Calculated properties

rock-salt GeSe (space group Fm-3m) by DFT-PBEsol → atomic volume 21.5 Å3/atom [observed: GeSe (Pnma): volume 22.91 Å³/atom (diffraction)]